Q: What does HSE06@PBE give for a neutral vacant S site in ordered PbS₀.₅Se₀.₅ (R3̄m, no. 166) (28-atom host supercell)?
A: The calculated largest eigenvalue gap in the neighborhood of the Fermi level is 0.488 eV and the calculated HOMO-LUMO energy gap ΔEHL is 0.488 eV.
When undoped PbS0.5Se0.5 (alloy, Fm-3m) is measured, the band gap is 0.33 eV (300 K).